SOGGA predicts that nitrogen on the carbon site in SnSi3CGe3 in Pmm2, no. 25 (1 in 4) has an average DOS within approximately ±0.4 eV of the Fermi level of 0.175 states/eV per atom.
HSE predicts that a (100)-cut slab of BaMg2Ge2 (barium magnesium germanide) (about 9 Å thick, with Al for the outermost Mg) (remark: doubtful: this k-mesh is coarse for a metal) has a vacuum work function of 3.22 eV.
r²SCAN gives the intermetallic Pt5Cu6Zn(001) surface in Immm, no. 71 (11.4 Å film) a γ_surf of 1.92 J m-2.
GGA-PBEsol predicts that intermetallic SrCa2Zn9 in R-3m, no. 166 has a cell parameter a of 5.479 Å, a c lattice constant of 25.48 Å, a crystallographic density D_x of 5.686 g/cc, a mean distance to the closest neighbouring atom of 2.757 Å and a mean Zn–neighbor distance (6 nearest neighbors) of 2.674 Å.
HSE gives a (110)-cut slab of intermetallic Sc2PdCu2 (about 12 Å thick (on the ordered crystal's own axes), with Au for the outermost Cu) a calculated band gap E_g of 0.00 eV.
HSE03 predicts that a (100) slab of TiAl3N4 (titanium aluminum nitride) in I4/mmm, no. 139 (4.1 Å film) has an average DOS within approximately ±0.2 eV of the Fermi level of 0.262 states/eV per atom.
rVV10 gives BaSbSe2F in P2_1/c, no. 14 (remark: doubtful: differences from other cells or methods may come from unequal k-meshes, smearings or other settings) a harmonic mean of the directional hole effective masses of 0.677 m_e.
DFT-LDA predicts that a (100) slab of BaAg2GaGe (barium silver gallium germanide) in P4/nmm, no. 129 (4.5 Å film) has a γ_surf of 1.04 J m-2.
HSE predicts that bismuth on the titanium site in a sheet of HfTi2Te6 (hafnium titanium telluride) (1 in 8) has an energy of substitution of 2.40 eV.
GGA-PBEsol predicts that a (0001) slab of Bi2Se3 (bismuth selenide) in R-3c, no. 167 (13.0 Å film) has a γ_surf of 0.35 J m-2.
r²SCAN predicts that platinum on the ruthenium site in Ru2AlSi (ruthenium aluminum silicide) in P4/mmm, no. 123 (1 in 16) (remark: doubtful) has an average DOS within approximately ±0.4 eV of the Fermi level of 0.271 states/eV per atom.
r²SCAN predicts that Mo2Ru5 in R-3m has an average DOS within approximately ±0.2 eV of the Fermi level of 1.120 states/eV per atom.
HSE gives a neutral Te-on-Sn antisite in Pb2Sn2Se3Te in Pmmm (32-atom cell) a calculated electronic gap between occupied and empty levels of 0.000 eV.
GGA-PBEsol gives a neutral vanadium antisite on the silver site in AgVF6 (silver vanadium fluoride) in P4_2/mcm, no. 132 (32-atom cell) a cell spin magnetic moment of 4 μB and a largest on-site spin moment of 1.254 μB.
GGA-PBEsol predicts that CrCoNi2S4 in P-42m has an average DOS within approximately ±0.4 eV of the Fermi level of 0.735 states/eV per atom, a spin polarisation in the vicinity of the Fermi level of -8.83 %, a largest on-site spin moment of 1.064 μB and a formation energy referenced to the P-43m phases of CrNi3S4 and CrCo3S4 of -0.147 meV/atom.
r²SCAN gives In substituting for Ga (site 1 of 2) in Ga3Al4As7 in I-4m2 (1 in 6) a cell parameter a of 4.036 Å, a c lattice constant of 39.89 Å, a mean dopant–neighbour distance over the 4 closest atoms of 2.599 Å and a lattice volume change on a per-atom basis of 1.631 %.
r²SCAN gives indium on the vanadium site (4-fold site) in Sc2VO5 (scandium vanadium oxide) in I-4, no. 82 (1 in 5) a cell parameter a of 7.768 Å, a c lattice constant of 14.56 Å, a mean dopant–neighbour distance over the 4 closest atoms of 2.043 Å and a lattice volume change on a per-atom basis of -0.051 %.
EAM (force field) gives the intermetallic AgCu(11-20) surface in R-3m, no. 166 (5.5 Å film) a γ_surf of 1.13 J m-2.
r2SCAN+SOC predicts that a (100) slab of ZrRu2Si2 (zirconium ruthenium silicide) in I4/mmm, no. 139 (6.1 Å film) has an average DOS within approximately ±0.2 eV of the Fermi level of 0.608 states/eV per atom.
HSEsol gives the intermetallic Sc5AuAl4(110) surface in P4/mmm, no. 123 (4.8 Å film) a vacuum work function of 3.36 eV.
GGA-PBEsol predicts that cobalt on the platinum site (4-fold site) in Ca2TiPt3Si4 (calcium titanium platinum silicide) in C222, no. 21 (1 in 9) has an average DOS within approximately ±0.4 eV of the Fermi level of 0.539 states/eV per atom.
HSE06+BSE gives gamma-Mg2GeO4 a 589 nm refractive index with excitonic contributions included of 1.795. When Mg2GeO4 (Fd-3m) is measured, the refractive index is 1.769 (powder, at 589 nm, grain immersion in white light).
r²SCAN gives the intermetallic Mg2IrAl3(10-10) surface in P6_3/mmc, no. 194 (9.1 Å film) an average DOS within approximately ±0.2 eV of the Fermi level of 0.396 states/eV per atom.
BEEF-vdW gives bismuth on the nickel site in B20 NiSi in P2_13, no. 198 (1 in 16) (remark: doubtful: the average over energy may be far from the value at the Fermi level itself, and can even change the other way) an average DOS within approximately ±0.4 eV of the Fermi level of 0.390 states/eV per atom.